Calculated properties

trigonal Te (P3121) | DFT-PBE | length of lattice vector a: 4.509 Å | c: 5.941 Å; vs experimental value: a = 4.456, c = 5.928 Å (293 K, selected value from a critical compilation)
GeSiO$_{4}$ (C2, #5) | HSE06@PBE | calculated E$_{g}$: 6.37 eV
LuNi2B2C (I4/mmm), (100) surface, 5.1 Å film | DFT-PBE | electronic density of states near the Fermi level (within about 0.2 eV): 0.520 states/eV per atom
chalcopyrite AgInSe$_{2}$ (110) surface, 6.6 Å thick film | DFT-r2SCAN | mean nearest-neighbour (NN) spacing: 2.557 Å | slab thickness between the outermost nuclei: 5.041 Å | minimum distance between any two atoms: 2.506 Å